Y3CoAl3Si2 (space group P-62m) by HSE => near-Fermi-level density of states (DOS, window half-width ≈ 0.2 eV) 0.187 states/eV per atom, G_VRH 81.03 GPa, Young's modulus (Voigt–Reuss–Hill average) 192.0 GPa, C11 184.9 GPa, C12 45.29 GPa, C13 65.31 GPa
trigonal In3AlN3As (space group P3m1) by r²SCAN => near-Fermi-level density of states (DOS, window half-width ≈ 0.2 eV) 0.144 states/eV per atom
UCoAs2 (space group P4/nmm) by LDA+SOC (remark: doubtful) => near-Fermi-level density of states (DOS, window half-width ≈ 0.2 eV) 1.597 states/eV per atom, highest spin magnetic moment among all atomic sites 0.778 μB, maximum absolute site-resolved orbital moment m_orb 1.201 μB
tetragonal CeCoGeH (space group P4/nmm), -2.4% equibiaxial strain in (110), other strain components zero by GGA-PBEsol (remark: doubtful: the average over energy may be far from the value at the Fermi level itself, and can even change the other way) => near-Fermi-level density of states (DOS, window half-width ≈ 0.2 eV) 1.071 states/eV per atom
trigonal Ta2MnS2Se4 (space group P3m1) by rev-vdW-DF2 => near-Fermi-level density of states (DOS, window half-width ≈ 0.2 eV) 0.826 states/eV per atom, spin polarization around the Fermi energy -18.30 %, highest spin magnetic moment among all atomic sites 2.578 μB
monoclinic Ca2Pt2GaSn3 (space group Cm), at 1.5 gigapascals by GGA-PBEsol => near-Fermi-level density of states (DOS, window half-width ≈ 0.2 eV) 0.308 states/eV per atom
cubic NbMoRuNi (space group F-43m) by LDA => near-Fermi-level density of states (DOS, window half-width ≈ 0.2 eV) 1.375 states/eV per atom, average vF 2.195 10⁵ m/s
tetragonal V8Ta (space group I4/mmm) by WC => near-Fermi-level density of states (DOS, window half-width ≈ 0.2 eV) 1.620 states/eV per atom
rhombohedral GaCoF6 (space group R-3), at 10 gigapascals by r²SCAN => near-Fermi-level density of states (DOS, window half-width ≈ 0.2 eV) 0.620 states/eV per atom, spin polarization around the Fermi energy -100 %, highest spin magnetic moment among all atomic sites 3.238 μB
tetragonal YCu2AlGa (space group I4mm), at 15 gigapascals by vdW-DF2 => near-Fermi-level density of states (DOS, window half-width ≈ 0.2 eV) 0.507 states/eV per atom
trigonal WReS2Se2 (space group P3m1) by r²SCAN => near-Fermi-level density of states (DOS, window half-width ≈ 0.2 eV) 0.612 states/eV per atom
tetragonal BaMg2Au2 (space group I4/mmm), -0.75% strain applied along the [001] axis by LDA => near-Fermi-level density of states (DOS, window half-width ≈ 0.2 eV) 0.466 states/eV per atom, E(ε) − E(0) 0.200 meV atom⁻¹, applied uniaxial stress (σ > 0 for tension) -0.353 GPa
cubic Cr6IrRh (space group Pm-3), +2% equibiaxial strain in (001), other strain components zero by r²SCAN => near-Fermi-level density of states (DOS, window half-width ≈ 0.2 eV) 1.504 states/eV per atom, half-trace of the in-plane stress tensor (compression negative) 12.03 GPa
tetragonal Ba2TaGeO6 (space group P4/mmm), lattice fixed to that of Ba2TaSnO6 by GGA-PBEsol => near-Fermi-level density of states (DOS, window half-width ≈ 0.2 eV) 0.081 states/eV per atom, G_VRH 74.20 GPa, Young's modulus (Voigt–Reuss–Hill average) 179.8 GPa, C11 227.8 GPa, C12 66.75 GPa, C13 57.38 GPa
orthorhombic NbPd2 (space group Immm) by r2SCAN+SOC => near-Fermi-level density of states (DOS, window half-width ≈ 0.2 eV) 0.596 states/eV per atom, average vF 5.627 10⁵ m/s
orthorhombic AgSbTe2 (silver antimony ditelluride) (space group Cmmm), lattice fixed to that of AuSbTe2 by AM05 => near-Fermi-level density of states (DOS, window half-width ≈ 0.2 eV) 0.408 states/eV per atom
trigonal BaIrGeO6 (space group P312), +2% equibiaxial strain in (0001), other strain components zero by N12 => near-Fermi-level density of states (DOS, window half-width ≈ 0.2 eV) 0.439 states/eV per atom, spin polarization around the Fermi energy 44.46 %, highest spin magnetic moment among all atomic sites 1.235 μB, E(ε) − E(0) 9.779 meV atom⁻¹, half-trace of the in-plane stress tensor (compression negative) 5.771 GPa
hexagonal ZrScP4 (space group P6/mmm) by GGA-PBEsol => near-Fermi-level density of states (DOS, window half-width ≈ 0.2 eV) 0.551 states/eV per atom, C11 142.4 GPa, C12 142.9 GPa, C13 63.83 GPa, C33 187.2 GPa, C44 7.27 GPa
PtCo3 (space group Imm2) by LDA => near-Fermi-level density of states (DOS, window half-width ≈ 0.2 eV) 0.852 states/eV per atom, average vF 3.519 10⁵ m/s, spin polarization around the Fermi energy -55.93 %, highest spin magnetic moment among all atomic sites 1.707 μB, E_MAE (easy axis > 0) 0.652 meV atom⁻¹, uniaxial magnetocrystalline anisotropy constant Ku (positive for easy axis) 9.155 MJ/m³; vs experiment: PtCo3 (hexagonal, P63/mmc): magnetic anisotropy constant 2 MJ/m³
monoclinic HfNi3Si4 (space group Pm), ε_biax = -1.5% in the (010) plane by r²SCAN => near-Fermi-level density of states (DOS, window half-width ≈ 0.2 eV) 0.387 states/eV per atom, E(ε) − E(0) 5.417 meV atom⁻¹, half-trace of the in-plane stress tensor (compression negative) -4.114 GPa
tetragonal ScCr4C4 (space group I4/m), at 6 gigapascals by MS2 => near-Fermi-level density of states (DOS, window half-width ≈ 0.2 eV) 0.737 states/eV per atom
orthorhombic ZrMo3 (space group Immm), lattice fixed to that of TiMo3 by GGA-PBEsol => near-Fermi-level density of states (DOS, window half-width ≈ 0.2 eV) 0.566 states/eV per atom, average vF 6.851 10⁵ m/s
monoclinic GeSbTe3 (space group P2_1/m), [010], [100] shear strain component = +0.75% by r²SCAN (remark: doubtful) => near-Fermi-level density of states (DOS, window half-width ≈ 0.2 eV) 0.533 states/eV per atom
trigonal AuGeBi (space group P3m1) by r²SCAN => near-Fermi-level density of states (DOS, window half-width ≈ 0.2 eV) 0.401 states/eV per atom, average vF 9.015 10⁵ m/s
Sc3VRu4 (space group R-3m), -0.75% biaxial strain in the (0001) plane by WC => near-Fermi-level density of states (DOS, window half-width ≈ 0.2 eV) 0.581 states/eV per atom
tetragonal SrAg2Al2 (space group P4/nmm) by GGA-PBEsol (remark: doubtful) => near-Fermi-level density of states (DOS, window half-width ≈ 0.2 eV) 0.511 states/eV per atom
monoclinic Nb3Ni2Si3Ge (space group Cm) by HSE => near-Fermi-level density of states (DOS, window half-width ≈ 0.2 eV) 0.384 states/eV per atom
triclinic NaInBi (space group P1) by r²SCAN => near-Fermi-level density of states (DOS, window half-width ≈ 0.2 eV) 0.055 states/eV per atom
rhombohedral CaPt4In2Sn (space group R-3m) by SOGGA => near-Fermi-level density of states (DOS, window half-width ≈ 0.2 eV) 0.366 states/eV per atom
tetragonal Mn2Zn2N (space group P4/mmm), lattice fixed to that of Mn2Cu2N by HSE => near-Fermi-level density of states (DOS, window half-width ≈ 0.2 eV) 0.194 states/eV per atom, spin polarization around the Fermi energy 6.14 %, highest spin magnetic moment among all atomic sites 3.953 μB
hexagonal GeTe (germanium(II) telluride) (space group P6_3/mmc) by r²SCAN => near-Fermi-level density of states (DOS, window half-width ≈ 0.2 eV) 0.172 states/eV per atom, average vF 5.919 10⁵ m/s, G_VRH 30.71 GPa, Young's modulus (Voigt–Reuss–Hill average) 76.31 GPa, C11 73.73 GPa, C12 28.96 GPa; vs experiment: GeTe (R3m): shear modulus 20 GPa (resonant ultrasound spectroscopy at room temperature), Young's modulus 50.9 GPa (resonant ultrasound spectroscopy at room temperature)
tetragonal PtNi2CuTi4 (space group P4mm) by vdW-DF-cx => near-Fermi-level density of states (DOS, window half-width ≈ 0.2 eV) 1.312 states/eV per atom